Computed values

crystal	symmetry	case	method	remark	static dielectric constant	lab value
Au2 Ge1 K2 Se4	Fddd	-	r2SCAN	-	10.2	-
cotunnite-type BaF2	-	-	PBEsol	-	12.2	BaF2 (Fm-3m): static permittivity = 7.3 (at 2 MHz)
w-BN	-	-	r2SCAN	-	6.9	BN (phase not stated): static permittivity = 7.1 (298 K, from infrared measurement)
Cd1 Te1	-	-	PBEsol	doubtful	12.4	static permittivity = 10.4 (zincblende)
Ge1 Mg1 N2	R3m	-	r2SCAN	doubtful	10.2	-
zinc-blende GeC	F-43m	+3.6% uniaxial strain along [111]	PBE+D3(BJ)	-	11.4	-
Br5 K2 Na3	I4/mmm	-	r2SCAN	-	8.1	-
wurtzite MgTe	P63mc	ε_biax = -1.5% in the (10-10) plane	PBE	-	7.9	unstrained MgTe (β, wurtzite, P63mc): static permittivity = 6.1
Ca1 Mg2 Sb2	P-3m1	-	PBE	-	17.6	-
Mg1 O1	-	under biaxial strain of +3% in the (111) plane, other dimensions fixed	LDA	-	11.8	unstrained Mg1 O1 (cubic, Fm-3m): static permittivity = 10
Cd1 Mg1 O3 Zn1	P3m1	-	PBEsol	doubtful	18.4	-
N1 Sc1	F-43m	at the lattice parameters of InN	PBEsol	-	14.6	N1 Sc1 (Fm-3m): static permittivity = 29.5 (film, spectroscopic ellipsometry)
Cl4 I1 K5	R-3m	-	PBEsol	-	5.4	-
O6 Si2 Ti1	C2	ε_biax = +2% in the (100) plane	r2SCAN	-	5.3	-
Al1 As3 Ga2	Imm2	uniaxial strain ∥ [010]: +1.6%	PBE	doubtful	16.1	-
Ga1 N1	-	ε_biax = +2% in the (0001) plane	PBE	-	11.6	unstrained Ga1 N1 (wurtzite, P63mc): static permittivity = 10
antifluorite Rb2Se	Fm-3m	+1.6% biaxial strain in the (110) plane	r2SCAN+D3(BJ)-ATM	-	5.7	-
Al3 As1 P2	P3m1	uniaxial strain ∥ [0001]: -3.6%	PBE	-	10.7	-
InGaO3	R3m	-	PBEsol	-	12.3	-
half-Heusler HfNiSi	-	ε_biax = -1.5% in the (001) plane	PBE	doubtful	24.1	-
Cs3NbO8	I-42m	-	r2SCAN	-	8.2	-
Al1 Ga2 N3	P3m1	-	LDA	-	9.3	-
tetragonal ZrOS	-	ε_biax = +2% in the (001) plane	PBE	doubtful	25.7	-
Ge1 O4 Si1	Cmmm	uniaxial strain ∥ [100]: -2%	PBEsol	-	12.0	-